Al2In2Sb3As (space group R3m); rSCAN (remark: doubtful: it includes the strain energy of another functional's geometry); formation enthalpy -0.29 eV atom⁻¹
InHgCuTe3 (space group Cm); PET-OMAD-S (machine-learned potential); Hill shear modulus 15.51 GPa; VRH Young's modulus 41.74 GPa; Poisson's ratio (Voigt–Reuss–Hill average) 0.346; longitudinal wave speed c_L in a polycrystal 3.125 km/s; S-wave velocity of the polycrystalline material 1.517 km/s; Debye characteristic temperature from elastic data 161.1 K
Hf2OSe (space group R3m); PBEsol; B_0 164 GPa
Zn4MgSe3Te2 (space group Cm), biaxial ε_∥ = -1%, (001) plane; PBEsol; average volume per atom 25.1 Å³/atom
Cd2ZnMgSTe3 (space group Pm); PBEsol; average volume per atom 29.6 Å³/atom
Sn2GeSe3 (space group P3m1), biaxial ε_∥ = +0.8%, (11-20) plane; r²SCAN; total energy per atom referenced to zero strain 0.659 meV atom⁻¹; mean biaxial stress (tension positive) 0.478 GPa
RbSrCO3F (space group P-6m2), +2% biaxial strain in the (10-10) plane, other dimensions held; PET-OMAD-S (machine-learned potential); total energy per atom referenced to zero strain 4.187 meV atom⁻¹; mean biaxial stress (tension positive) 1.932 GPa
AlZnPd2 (space group P4/mmm); HSE06; lowest zone-centre optic mode frequency (negative when imaginary) 102.2 cm⁻¹
ZnHgMg2Cd2S6 (space group Cm); SevenNet-0 (machine-learned potential); Hill shear modulus 18.39 GPa; VRH Young's modulus 49.50 GPa; highest zone-center phonon frequency of the computed cell 331.0 cm⁻¹; energy of mixing ΔE_mix (reference states: Cd2Hg3ZnS6 and Cd2Mg3ZnS6, both in space group Cm) 1.079 meV atom⁻¹; Poisson's ratio (Voigt–Reuss–Hill average) 0.346; longitudinal wave speed c_L in a polycrystal 4.322 km/s
WSi3C4 (space group Amm2), biaxial ε_∥ = -1.5%, (001) plane; PBEsol; lowest zone-centre optic mode frequency (negative when imaginary) 120.3 cm⁻¹
WPt2Cu (space group P4/mmm); r²SCAN; N(E) within ~0.2 eV of E_F 0.437 states/eV per atom; mean carrier speed at the Fermi energy 5.722 10⁵ m/s
zinc blende AlN, uniaxial strain ε = +1.5% along [001]; PET-MAD-S 1.6 (machine-learned potential); total energy per atom referenced to zero strain 1.595 meV atom⁻¹; uniaxial stress (tension positive) 3.229 GPa
MgO2 (space group Pnnm); r²SCAN; average volume per atom 9.6 Å³/atom
SnIn5Ni6 (space group R32); r²SCAN; average volume per atom 17.3 Å³/atom
Al2ZnNi5 (space group Cmmm); PBEsol; average volume per atom 11.2 Å³/atom
Zr3C (space group R-3c); r²SCAN; N(E) within ~0.2 eV of E_F 0.821 states/eV per atom
NaLi5H4At2 (space group C222); PET-MAD-S 1.6 (machine-learned potential); formation enthalpy -0.62 eV atom⁻¹
AgCd2Fe (space group P4/mmm); PBEsol+DMFT; largest local d moment surviving at long times in the paramagnet 2.251 Bohr magnetons; maximum instantaneous local moment of a d shell 2.507 Bohr magnetons
TaAs2 (space group P6422); HSE06; computed E_g 0.00 eV
Au4Ca4AsP3 (space group Fmm2); PBEsol; longitudinal wave speed c_L in a polycrystal 4.038 km/s; S-wave velocity of the polycrystalline material 2.130 km/s; Debye characteristic temperature from elastic data 257.3 K
AlTlPAs (space group R3m); PBEsol (remark: doubtful: the gap is so narrow that the bands may be crossed or inverted); computed E_g 0.04 eV
BaSr4S5 (space group I4/mmm); mBEEF; m_h* (harmonic average over directions) 0.652 m_e
HfTaPt10 (space group C2/m); r²SCAN+D3(BJ); N(E) within ~0.4 eV of E_F 0.700 states/eV per atom
CaBa2O3 (space group C2/c); DD-r²SCANH; computed minimum direct band gap 5.712 eV
Pd2Au (space group I4/mmm); PBEsol+DMFT; largest local d moment surviving at long times in the paramagnet 0.092 Bohr magnetons; maximum instantaneous local moment of a d shell 0.682 Bohr magnetons; quasiparticle mass enhancement 1/Z 1.170
Hf2TiTe6 (space group P-3m1); optB88-vdW; N(E) within ~0.2 eV of E_F 0.387 states/eV per atom
ZnAs (space group Pbca), pressure: 12 GPa; PET-OMat-S (machine-learned potential); average lattice thermal conductivity at 300 K 3.260 W/m-K; mean κ_lat of the monoisotopic crystal at T = 300 K 3.279 W/m-K [lab value: ZnAs (Pbca) at ambient pressure: thermal conductivity 2 W/(m K) (295 K, total conductivity measured at 2-400 K)]
Li2K2STe (space group P4mm); HSE06; highest zone-center phonon frequency of the computed cell 400.1 cm⁻¹
NiPt (space group R-3m), at the lattice parameters of CuNi; HSE06; N(E) within ~0.2 eV of E_F 0.206 states/eV per atom; spin polarization P close to the Fermi level 19.29 %; largest atomic spin magnetic moment 1.136 Bohr magnetons [lab value: unstrained Ni0.5Pt0.5 (alloy, Fm-3m): ordered moment 0.28 μB (for Ni, magnetic diffuse neutron scattering)]
ZnY2Ge3 (space group P-6m2); r²SCAN+SOC; formation enthalpy -0.67 eV atom⁻¹
Li2KAs (space group R-3m); TASK; average electron effective mass 0.33 m_e
MgSeO4 (space group I-4), biaxial ε_∥ = +0.75%, (001) plane; SevenNet-l3i5+D3(BJ) (machine-learned potential); average volume per atom 18.4 Å³/atom